Simulation summary

## hexagonal LaCl3, point defect Se_Cl, 1 in 18
GGA-PBE results
lattice parameter a: 7.656 Å
unit-cell parameter c: 4.371 Å
mean dopant–neighbour distance over the 11 closest atoms: 3.355 Å
atomic volume change ΔΩ/Ω_0: 1.622 %

## diamond cubic Si (No. 227), point defect Al_Si, 1 in 32
GGA-PBEsol results
lattice parameter a: 5.450 Å
mean dopant–neighbour distance over the 4 closest atoms: 2.425 Å
atomic volume change ΔΩ/Ω_0: 0.775 %

## NiTiSi4 (No. 166), point defect Co_Ni, 1 in 4
GGA-PBEsol results
lattice parameter a: 3.634 Å
unit-cell parameter c: 22.67 Å
mean dopant–neighbour distance over the 8 closest atoms: 2.299 Å
atomic volume change ΔΩ/Ω_0: -0.278 %

## CrVMgO4 (No. 74), point defect P_V, 1 in 4
GGA-PBEsol results
lattice parameter a: 5.916 Å
b-axis length: 5.979 Å
unit-cell parameter c: 7.927 Å
mean dopant–neighbour distance over the 6 closest atoms: 1.737 Å
atomic volume change ΔΩ/Ω_0: -2.385 %

## TiCrP (P-62m), Mn substituting for Cr, 1 in 9
r²SCAN results
lattice parameter a: 6.368 Å
unit-cell parameter c: 3.228 Å
mean dopant–neighbour distance over the 12 closest atoms: 2.624 Å
atomic volume change ΔΩ/Ω_0: -0.413 %

## poitevinite (H2CuSO5)
PBE+D3(BJ) results
lattice parameter a: 5.014 Å
b-axis length: 5.226 Å
unit-cell parameter c: 7.646 Å
lab value: a = 5.028, b = 5.15, c = 7.561 Å (single crystal, 100 K, single-crystal X-ray diffraction, on the paper's own axes)

## IrO2 (No. 136), point defect N_O, 1 in 16
r²SCAN results
lattice parameter a: 4.510 Å
unit-cell parameter c: 3.174 Å
mean dopant–neighbour distance over the 3 closest atoms: 1.927 Å
atomic volume change ΔΩ/Ω_0: -0.006 %

## ZrSSe (No. 164)
PBE+D3(BJ) results
lattice parameter a: 3.688 Å
unit-cell parameter c: 11.76 Å
density ρ: 4.850 g cm⁻³
mean nearest-neighbor separation: 2.598 Å
average layer-to-layer distance: 5.878 Å

## GaBP2 (No. 115)
GGA-PBE results
lattice parameter a: 3.510 Å
unit-cell parameter c: 10.33 Å
density ρ: 3.720 g cm⁻³
mean nearest-neighbor separation: 2.149 Å
minimum atomic pair distance r_min: 2.059 Å

## ordered Hg0.5Zn0.5Se0.5Te0.5 (No. 156)
r²SCAN results
lattice parameter a: 4.304 Å
unit-cell parameter c: 7.208 Å
density ρ: 6.786 g cm⁻³
mean nearest-neighbor separation: 2.609 Å
minimum atomic pair distance r_min: 2.573 Å

## NiTiZr2Si4 (No. 6), point defect Ga_Si (10-fold site), 25% Ga
GGA-PBEsol results
lattice parameter a: 5.113 Å
b-axis length: 3.753 Å
unit-cell parameter c: 6.770 Å
mean dopant–neighbour distance over the 10 closest atoms: 2.660 Å
atomic volume change ΔΩ/Ω_0: 2.160 %

## Sn2Si5Ge7 (No. 44)
r²SCAN results
lattice parameter a: 4.034 Å
b-axis length: 28.34 Å
unit-cell parameter c: 5.688 Å

## rock-salt AlN
GGA-PBEsol results
lattice parameter a: 4.049 Å
density ρ: 4.102 g cm⁻³
mean nearest-neighbor separation: 2.024 Å
minimum atomic pair distance r_min: 2.024 Å
lab value: a = 4.04 Å (rocksalt); AlN (wurtzite, P63mc): density = 3.25 g/cm³ (300 K)

## AuAlV2O7 (C2), Zr substituting for V, 1 in 6
GGA-PBEsol results
lattice parameter a: 7.078 Å
b-axis length: 7.979 Å
unit-cell parameter c: 4.960 Å
mean dopant–neighbour distance over the 4 closest atoms: 2.000 Å
atomic volume change ΔΩ/Ω_0: 2.536 %

## ordered ZnS0.6Se0.4 (No. 5)
GGA-PBEsol results
lattice parameter a: 12.21 Å
b-axis length: 5.466 Å
unit-cell parameter c: 8.639 Å
density ρ: 4.728 g cm⁻³
mean nearest-neighbor separation: 2.343 Å
conventional unit cell angle β: 135.0 deg

## ordered Zr0.5Hf0.5GeSi (No. 5)
r²SCAN results
lattice parameter a: 5.149 Å
b-axis length: 8.788 Å
unit-cell parameter c: 5.195 Å
density ρ: 7.664 g cm⁻³
mean nearest-neighbor separation: 2.678 Å
average nearest-neighbor distance around Hf (CN = 10): 2.860 Å